Computed values

SevenNet-0+D3(BJ) (machine-learned potential) run on ZnBa2F6 in P-3m1 finished: VRH shear modulus G = 30.17 GPa, E_Hill = 79.51 GPa, elastic stiffness coefficient c11 = 107.8 GPa, elastic stiffness coefficient c12 = 49.40 GPa, elastic stiffness coefficient c13 = 58.13 GPa, elastic stiffness coefficient c33 = 108.5 GPa
MACE-MPA-0 (machine-learned potential) run on SnIn in P4/mmm, at a pressure of 3 GPa (remark: doubtful: it relaxed to a cell whose proportions differ from the given one's by over 8%; without LO-TO splitting) finished: maximum zone-center phonon frequency (no LO-TO splitting) = 120 cm-1
r2SCAN+SOC run on AuMo in P21/m finished: average band velocity magnitude at E_F = 6.084 10⁵ m/s
RPA@r2SCAN run on TaTi3C2As2 in P3m1 finished: formation enthalpy = -0.9 eV per atom
r2SCAN run on layered perovskite TiSr2O4, [100]–[001] shear strain: +3% (remark: without LO-TO splitting) finished: maximum zone-center phonon frequency (no LO-TO splitting) = 565 cm-1 [experimental value: unstrained TiSr2O4 (I4/mmm): highest zone-centre phonon 578 cm⁻¹ (powder, Raman)]
r2SCAN run on InCa2SbO6 in C2/m, biaxially strained by -0.8% in the (100) plane finished: cell length a = 9.696 Å, cell parameter along the b axis = 5.604 Å, c = 5.577 Å, theoretical density = 5.474 g/cc, average nearest-neighbor distance ⟨d_NN⟩ = 2.055 Å, shortest O nearest-neighbour distance = 1.969 Å
HSE06 run on A15 AlV3 finished: density of states N(E) averaged over approximately E_F ± 0.2 eV = 0.638 states/eV per atom, near-E_F spin polarization = -63.48 %, largest on-site spin moment = 0.534 Bohr magnetons
vdW-DF3-opt1 run on AgCuScY in F-43m finished: density of states N(E) averaged over approximately E_F ± 0.2 eV = 0.676 states/eV per atom, average band velocity magnitude at E_F = 4.423 10⁵ m/s
MS0 run on ordered NaAlS0.5Te0.5Se in C2, constrained to the Ag2Al2STeSe2 lattice (remark: doubtful: the cell isn't fully relaxed) finished: theoretical bandgap energy = 3.5 eV
PBEsol run on Ga2SeTe2 in Imm2 finished: Debye temperature (elastic) = 193.5 K
LDA run on Cu2CaSe2 in P-3m1 finished: directional harmonic mean hole mass ⟨1/m_h*⟩⁻¹ = 0.229 m0
TPSSh run on ZnHgMgSSe2 in Cc finished: theoretical bandgap energy = 1.7 eV
LDA run on ordered AgIn0.5Ga0.5S0.5Se1.5 in P1 finished: atomic volume = 24 Å³ per atom
LDA run on ilmenite-type TiZnO3, +2.25% strain applied along the [0001] axis finished: atomic volume = 10 Å³ per atom
PBEsol run on TiZnSb in P4/nmm (remark: without LO-TO splitting) finished: maximum zone-center phonon frequency (no LO-TO splitting) = 269 cm-1
PBEsol run on famatinite-type In0.75Ga0.25As finished: elastic stiffness coefficient c44 = 39.17 GPa, Poisson's ratio ν_H in the Hill approximation = 0.283, empirically estimated Vickers hardness = 4.483 GPa, polycrystalline longitudinal sound velocity = 4.211 km/s, transverse elastic wave velocity in the polycrystal = 2.315 km/s, Debye temperature (elastic) = 256.9 K
HSE06 run on ordered Mg0.5Cd0.5S0.25Te0.75 in Cm, at a pressure of 0.5 GPa finished: atomic volume = 31 Å³ per atom
PBEsol run on NbTiZrN3 in Imm2 finished: bulk modulus B_0 = 293 GPa
r2SCAN run on ordered Mg0.2Cd0.8S0.6Te0.4 in R3m, constrained to the MgZn4S3Te2 lattice finished: lowest zone-centre optic mode frequency (negative when imaginary) = -33.03 cm-1
LDA run on ScCuSe2 in P4/mmm finished: density of states N(E) averaged over approximately E_F ± 0.2 eV = 0.366 states/eV per atom, average band velocity magnitude at E_F = 4.762 10⁵ m/s
PBEsol+D3 run on NH4At in Imm2, biaxially strained by -1% in the (001) plane finished: theoretical bandgap energy = 3.4 eV
HSE06 run on ZnCoZr in Cmcm, [001] axis strained by +1.6%, remaining dimensions unchanged finished: theoretical bandgap energy = 0.0 eV
r2SCAN run on CuGePTe in R3m finished: formation enthalpy = 0.0 eV per atom
r2SCAN run on Ni5In in P-62m (remark: doubtful) finished: VRH shear modulus G = 59.58 GPa, E_Hill = 160.3 GPa, elastic stiffness coefficient c11 = 241.7 GPa, elastic stiffness coefficient c12 = 141.0 GPa, elastic stiffness coefficient c13 = 120.2 GPa, elastic stiffness coefficient c33 = 318.8 GPa